First-principles data

HSE06 hybrid DFT gives the neutral Al self-interstitial in La2AgAl7 [P-4m2, No. 115] (30-atom cell, μi = μi(pure element)) (remark: doubtful: it includes the strain energy of another functional's geometry) a formation energy of 2.94 eV.
r2SCAN+rVV10 predicts that the (11-20) surface of LiCrSe2 [P-3m1] (10.9 Å film) has a surface energy of 1.03 J/m2.
r2SCAN+SOC gives RuGeSi [P4/nmm, No. 129] a formation energy of -0.27 eV/atom.
MACE-MPA-0 (machine-learned potential) predicts that substitutional La on the Sr site (next to 2 Mg and 5 Zn) in Sr4MgZn3 [Pmm2, No. 25] (1-in-16 replacement) (remark: doubtful: it relaxed to a cell whose proportions differ from the given one's by over 8%) has a substitution energy of -0.02 eV.
GAM gives a (11-20)-oriented surface of YNi4ZnSn2 [R-3m, No. 166] (thickness t = 6.3 Å) (remark: doubtful) a density of states within about 0.2 eV of the Fermi level of 0.635 states/eV per atom.
HSE06 hybrid DFT gives FeCoPtNi [R3m, No. 160] a magnetic moment of 1.57 μB/atom. Measurements on Fe0.25Co0.25Ni0.25Pt0.25 (alloy, Fm-3m) find a saturation moment per atom of 1.456 μB (50 K, isothermal magnetization curve).
GGA-PBEsol gives Cd2SnPbP3Sb [P1, No. 1] a formation energy of 0.05 eV/atom.
r2SCAN meta-GGA gives a (10-11)-oriented surface of RaAs2O6 [P-31m, No. 162] (thickness t = 13.9 Å) a surface energy of 0.52 J/m2.
GGA-PBEsol predicts that substitutional Lu on the Sc site (12-fold site) in Sc3Zn9Al2 [C2/m, No. 12] (1-in-6 replacement) has a density of states within about 0.4 eV of the Fermi level of 0.447 states/eV per atom.
r2SCAN meta-GGA gives CsLiMgS2 [I-4m2, No. 119] a volume of 24.9 Å³/atom.
r2SCAN meta-GGA predicts that substitutional In on the Pd site in SrPd3CuB [P6/mmm, No. 191] (1-in-18 replacement) has a substitution energy of 1.36 eV.
MS1 gives Ge substituting for Ga in Hf6CuGa2 [P-62m] (1 in 6) (remark: doubtful: it includes the strain energy of another functional's geometry) a substitution energy of -0.55 eV.